| compound | space group | system | method | remark | result | experiment |
|---|---|---|---|---|---|---|
| amorphous HfO$_{2}$ surface at a coverage of 6.7 OH per nm² | - | O atom (bonded to H and C; donating an H bond to O) of intact adsorbed EtCOOH, coverage 0.84 per nm² | HSE06 ΔSCF on r²SCAN+rVV10 geometries | its lab check passed, but had no case like this; one small patch, and a learned potential made the glass | O 1s XPS binding energy referred to the vacuum level of the surface before adsorption and calibrated to a single measured peak 538.30 eV; O 1s CLS relative to the substrate component 3.95 eV | - |
| gaseous TaO2I | - | name: iododioxotantalum | B2GP-PLYP-D3(BJ)//ωB97X-D3(BJ) | not checked against measurements | vertical ionisation energy (VIE) 10.07 eV; first adiabatic ionization energy 9.75 eV; adiabatic electron affinity (EA_a) 2.68 eV | - |
| Si0.5Ge0.5(100)-(2×1), with one H on each dimer atom | - | reaction Ge-H* + Ru(tmm)(CO)3 → Ge-Ru(CO)3(tmm·H)* (Ru(tmm)(CO)3 = tricarbonyl(trimethylenemethane)ruthenium), 1.22 nm² cell, gas at 10 Pa | transition-state theory on ωB97M-V//r²SCAN+rVV10 | r2SCAN+rVV10 missed its lab check on sticking probabilities; from a constrained structure, not a true saddle; one random arrangement of the alloy; with estimated vibrations | log10 of the site-normalised net rate (s⁻¹) at 150 °C, parallel reactions not considered -16.1; log10 of the site-normalised net rate (s⁻¹) at 250 °C, parallel reactions not considered -13.2; log10 of the site-normalised net rate (s⁻¹) at 350 °C, parallel reactions not considered -11.2; log10 of the site-normalised net rate (s⁻¹) at 450 °C, parallel reactions not considered -9.7 | - |
| freestanding ZrO$_{2}$ membrane with (001) faces and 2 cation layers, derived from the monoclinic P21/c polymorph | - | bare | r²SCAN+rVV10 | not checked against measurements; it may have no barrier to the lower form; only metastable | mean bond distance from surface O to its 2 nearest-neighbor cations 2.03 angstrom; average Bader charge of surface O_2c -1.25 e; mean bond distance from surface O to its 3 nearest-neighbor cations 2.10 angstrom; average Bader charge of surface O_3c -1.33 e; mean bond distance from surface O to its 4 nearest-neighbor cations 2.23 angstrom; average Bader charge of surface O_4c -1.36 e | - |
| 4H-carborundum | - | Ga-H pair (Ga$_{\mathrm{Si}}$–H$_{\mathrm{i}}$), 4H polytype, charge 0, C1 symmetry, local vibrational mode: the 2nd highest of 3, a bend or wag of H across its bond to C | PBEsol at r²SCAN's lattice | - | harmonic wavenumber 1333 1/cm | - |
| gas-phase reaction CH3CH2OH + SiH(NH2)3 → H2 + Si(NH2)3(OCH2CH3) | - | second reactant: a molecular model of a hydride on nitride; surface modeled: silicon nitride | ωB97X-D3(BJ) | - | activation entropy ΔS‡ at 298 K and 1 bar for the singlet pathway from isolated reactants -180.2 J/(mol K); ZPE correction to the singlet barrier height measured from the isolated reactants -3.1 kJ mol⁻¹ | - |
| rutile TiO$_{2}$ supercell (8 formula units) with 1 Al substituting for Ti and 1 F for O | - | lowest arrangement found, (001) film at -2% biaxial strain, space group Cm, the ideal rutile cell's axes a ≤ b | DFT (LDA) | the same calculation in r2SCAN+rVV10 missed its lab check; r2SCAN+rVV10 missed a lab check of how strain shifts anatase's soft mode; undoped rutile TiO2 comes out much too soft | soft-mode frequency ω$_{s}$ in the a direction 63 1/cm; soft-mode frequency along the b axis 63 1/cm; soft TO mode frequency for E ∥ c 126 1/cm; soft-mode fraction of the ionic dielectric tensor component ε$_{ion}$,aa 0.16; proportion of the ionic dielectric response along b arising from the soft phonon 0.16; relative contribution of the soft mode to the lattice dielectric constant along c 0.49 | - |
| single cobalt adatom on bare TiN(111) ending in Ti | - | - | transition-state theory on RPBE with rev-vdW-DF2's prefactor | the same calculation in r2SCAN+rVV10 missed its lab check on barriers; functionals disagree on its spin; the slab's magnetism may be an artefact; only a scale, as the barrier is under 3 kT | single-path hopping rate in the most favorable direction at 250 °C 1.1e+11 s⁻¹; single-path hopping rate in the most favorable direction at 400 °C 2.1e+11 s⁻¹ | - |
| Si(CH$_{3}$)$_{3}$(OCH$_{3}$)···Si(O)(OSiH$_{3}$)$_{3}$ reactant complex on the gas-phase pathway to Si(CH$_{3}$)$_{3}$(OCH$_{2}$) + Si(OH)(OSiH$_{3}$)$_{3}$ | - | doublet; second reactant: a molecular model of a non-bridging oxygen, which is an Si-O radical; surface modeled: silica | r²SCAN-D4//ωB97X-D3(BJ) | not checked against measurements | ΔH(298 K) relative to separated reactants -47.4 kJ mol⁻¹ | - |
| freestanding Hf$_{0.5}$Zr$_{0.5}$O$_{2}$ membrane with (011) faces and 5 cation layers, derived from the monoclinic P21/c polymorph | - | Hf and Zr in alternate planes, bare | HSE06 on r²SCAN+rVV10 geometries | not checked against measurements; the k-mesh can miss a band edge | electron affinity χ referenced to the bulk CBM on the side with the higher vacuum level 2.07 eV; depth of the bulk conduction band minimum below vacuum on the lower-vacuum-level side 1.66 eV | - |
| wurtzite ZnO with a pair of Mg atoms on Zn sites at the 180° domain wall on (21$\bar{3}$0) | - | an IDB* with a kink every 2½ cells, whose step moves those kinks, charge 0, defect at (0.333, 0.667, 0) and (-0.333, 0.333, -0.5) of the non-polar parent's cell, one defect per 89 Å² of wall | r²SCAN+rVV10 | not checked against measurements | domain-wall binding energy of the defect (positive = bound) 0.027 eV; absolute value of the defect energy difference between the two domains 0.000 eV | - |
| Si dangling bond with back-bonds to two Si and one O near the interface between SiO$_{2}$ and Si$_{0.75}$Ge$_{0.25}$(001) pseudomorphic to Si | - | 0.7 Å into the Si0.75Ge0.25 from interface 2, total charge 0, reaction: Si-H + HF → Si-F + H2 | r²SCAN+rVV10 + transition-state theory with a kT/h prefactor | one path at one site in one model; an end point may not be fully relaxed; the products have a lower arrangement; not checked against measurements | log10 of the ZPE-corrected reverse rate constant in s⁻¹ at 125 °C -5.2; log10 of the ZPE-corrected reverse rate constant in s⁻¹ at 400 °C 2.4 | - |
| Heusler Ni2TiGa | Fm-3m | r2SCAN structure | PBEsol + Boltzmann transport with a constant mean free path | the same calculation in r2SCAN missed its lab check; the lattice has imaginary phonons at 295 K in one or more functionals; the mean Hall coefficient's sign depends on the scattering that is assumed | ordinary low-field Hall coefficient R$_{H}$ at 295 K (negative for electrons) -0.080 ×10⁻¹⁰ m³/C | - |
| the aqueous conversion of [Bi(H2PO4)(H2O)7]²⁺ (square antiprismatic, singlet, ligand bound by 1 phosphoryl O, protonated at phosphoryl O ×2) to [Bi(H2PO4)(H2O)6]²⁺ (capped trigonal prismatic, singlet, ligand bound by 1 phosphoryl O, protonated at phosphoryl O ×2) | - | balanced by liquid water; ligand, in any protonation state: phosphate | LC-ωPBE-D3(BJ)/SMD//B3LYP-D4 with no outer waters | not checked against measurements | ΔG° at 25 °C -3.4 kJ mol⁻¹ | - |
| bare Ru(0001) slab | - | reaction RuO4 → RuO3* + O* at a full inhibitor layer of acetic acid (bound by AcOH → C2H3O2* + ½ H2; 7.6 per nm²), less one molecule per cell,, 1.57 nm² cell | r²SCAN+rVV10 | not checked against measurements | E$_{TS}$ relative to the separated reactants -3.53 eV; barrier height measured from the adsorbed state 0.80 eV; inhibitor-induced shift in transition-state energy (inhibited minus uninhibited surface, each at its best site) 1.73 eV; energy of the adsorbed products relative to the separated reactants -4.04 eV | - |
| the gas-phase ion-pair formation e⁻ + HfCp(NMe2)3 → Hf(NMe2)3⁺ + Cp⁻ + e⁻ | - | - | ωB97M-V//ωB97X-D3(BJ) | not checked against measurements | E$_{th}$ (thermochemical, 0 K) 7.91 eV | - |
| B2 ReTi | - | - | DFT (PBEsol) | - | length of lattice vector a 3.0836 angstrom | a = 3.118 Å (diffraction) |
| an isolated pair of neutral V and As atoms | - | lowest electronic state found, spin-unrestricted | scalar-relativistic LDA | unlike r2SCAN's | number of spin-up minus spin-down electrons with the atoms 1 Å apart 0.00; number of spin-up minus spin-down electrons with the atoms 1.1 Å apart 2; number of spin-up minus spin-down electrons with the atoms 1.5 Å apart 2 | - |
| dissociative electron ionisation of an isolated CH$_{2}$SiH$_{3}$ molecule into SiH$_{2}$CH$_{2}$⁺, atomic hydrogen and 2 outgoing electrons | - | parent molecule: silylmethyl radical | CCSD(T)//ωB97X-D3(BJ) | not checked against measurements | E$_{th}$ (thermochemical, 0 K) 11.12 eV | - |
| interstitial oxygen in amorphous Ga$_{2}$O$_{3}$ | - | at a site where it rests at charge 0 as a peroxide ion, with O bonded to Ga at 1.92 Å, Ga at 2.08 Å, and O bonded to Ga at 1.89 Å, Ga at 2.10 Å | HISS | a learned potential made the glass; not checked against measurements, and a related check on crystals missed; a single hole may be bound too weakly; one site in one model | (0/-1) level's depth below the conduction band minimum 1.82 eV; acceptor ionization energy (0/-1) 2.91 eV | - |
| amorphous InGaZnO$_{4}$ cooled from the melt at 270 K/ps | - | O atom (bonded to 2 In, 1 Ga and 1 Zn; 3.66 Å from the defect) at interstitial H (charge -1; as a hydroxyl; nearest metals Ga at 2.5 Å, Ga at 2.6 Å, Zn at 2.6 Å, Ga at 2.8 Å and Zn at 2.9 Å) | HSE06 on r²SCAN geometries | such values missed their lab check; a learned potential made the glass; it may ionize in a larger cell; metals trap two of the electrons, and in HSE06 such forms are almost never as stable as charge +1 | ¹⁷O quadrupolar coupling constant C_Q -2.33 MHz | - |
| initially clean Ag(111) after adsorption of 10.4 I atoms per nm² | - | removal of one surface atom as AgI(g), 0.86 nm² cell | rev-vdW-DF2//r²SCAN+rVV10 | not checked against measurements; a rebuilt layer, which a real surface needn't reach; an upper bound | minimum removal energy over the sites sampled, any ligands coming from the surface 2.11 eV | - |
| a-In–Ga–Zn–O with cation ratio In:Ga:Zn = 3:1:2 | - | O atom (neighbours Ga at 1.86 Å (which has 5 O), Zn at 1.98 Å (4 O), Zn at 2.16 Å (5 O), In at 2.21 Å (5 O)), defect-free, quenched sample 2, 1 eV broadening, energy scale calibrated to ZnO's measured peak | LAK with a full core hole on r²SCAN geometries | not checked against measurements; a learned potential made the glass | peak absorption cross section at the oxygen K edge (1st peak out of 3) 1.18 Mb; absolute height of the 2nd of 3 peaks in the oxygen K-edge absorption spectrum 0.69 Mb; O K-edge XAS peak height (absolute cross section, 3rd of 3 peaks) 0.75 Mb | - |
| bare RuAl(110) surface | - | C atom (bonded to 3 H and C; one of 2 alike) of intact adsorbed HNEt2, coverage 1.00 per nm² | PBEsol ΔSCF on r²SCAN+rVV10 geometries | not checked against measurements | core-level C 1s binding-energy shift (relative to C bonded to 3 H and C in gaseous HNEt2, after adding the adsorbate-free surface's work function) -0.88 eV | - |
| an isolated pair of neutral N and Rb atoms | - | lowest electronic state found, relative to the separate atoms | scalar-relativistic MP2 | not checked against measurements | pair potential V(r) at r = 0.45 Å 764.2 eV; pair potential V(r) at r = 0.5 Å 568.1 eV; pair potential V(r) at r = 0.6 Å 333.3 eV; pair potential V(r) at r = 0.7 Å 202.5 eV; pair potential V(r) at r = 0.8 Å 122.1 eV; pair potential V(r) at r = 0.9 Å 72.74 eV | - |
| a-In–Ga–Zn–O with cation ratio In:Ga:Zn = 1:1:2 | - | O atom (neighbours Zn at 2.05 Å (which has 4 O), In at 2.18 Å (6 O), In at 2.21 Å (5 O), In at 2.29 Å (5 O); 2.87 Å from the defect) at an O vacancy holding one H (charge +1; as H on metal; the missing O was bonded to 1 In, 1 Ga and 2 Zn; nearest metals Zn at 1.9 Å, Ga at 1.9 Å, In at 2.2 Å, Zn at 2.4 Å and In at 3.4 Å) | HSE06 ΔSCF on r²SCAN geometries | not checked against measurements; a learned potential made the glass; without the cell's charged background, about 0.2 eV higher per unit of positive charge | O 1s chemical shift in binding energy, referenced to the average of all O sites in the defect-free film -0.49 eV | - |
| gas-phase reaction Ti(OH)4 → Ti(OH)3 + OH | - | - | a collision-limit estimate on ωB97M(2)//PBE0-D3(BJ) | not checked against measurements | log10 of an upper bound on the high-pressure rate constant in s⁻¹ at 200 °C -30.1; log10 of an upper bound on the high-pressure rate constant in s⁻¹ at 300 °C -21.8; log10 of an upper bound on the high-pressure rate constant in s⁻¹ at 400 °C -15.9 | - |
| a-In–Ga–Zn–O with cation ratio In:Ga:Zn = 2:2:1 | - | O atom (bonded to 3 In at 2.05 to 2.14 Å), defect-free, quenched sample 2 | r²SCAN with semicore states | such values missed their lab check; a learned potential made the glass | ¹⁷O quadrupolar coupling constant C_Q 3.32 MHz | - |
| vapor-phase reaction of the acetylacetonate complex Rh(acac) with SiH$_{4}$ yielding RhH(SiH$_{3}$)(acac) | - | acac: acetylacetonate | ωB97M-V//ωB97X-D3(BJ) | this method missed its lab check on transition metals' reaction enthalpies; a ground state's spin is unsure; the bond is only partly broken in the product | molar reaction enthalpy Δ$_{r}$H at T = 298 K -180.1 kJ mol⁻¹; Gibbs free energy of reaction at 100 °C and 1 bar -118.5 kJ mol⁻¹; Gibbs free energy of reaction at 200 °C and 1 bar -101.8 kJ mol⁻¹; Gibbs free energy of reaction at 300 °C and 1 bar -85.3 kJ mol⁻¹; Gibbs free energy of reaction at 400 °C and 1 bar -69.0 kJ mol⁻¹ | - |
| reaction of adsorbed cyclo[CCCH$_{2}$CH$_{2}$CCHCH$_{2}$CH] with adsorbed O to adsorbed cyclo[CCCH$_{2}$CHCCHCH$_{2}$CH] and OH on Ir(111) | - | - | RPBE//rev-vdW-DF2 | not checked against measurements | energy change of the surface reaction, each species adsorbed on its own 0.38 eV | - |
| Hf$_{0.5}$Zr$_{0.5}$O$_{2}$:Yb (12.5 cat%) in the monoclinic P21/c phase with compensating V_O on 3.12% of sites | - | stress-free, one quasi-random Hf14Zr14Yb4O62 cell | hybrid DFT (HSE06) | not checked against measurements; 4f levels left out | theoretical energy band gap (counting any defect levels) 5.18 eV | - |
| gas-phase dissociation SiCl3(NEt2) → SiCl3 + NEt2 | - | - | PBE0-D3(BJ)//ωB97X-D3(BJ) | not checked against measurements | BDE(0 K) 3.94 eV | - |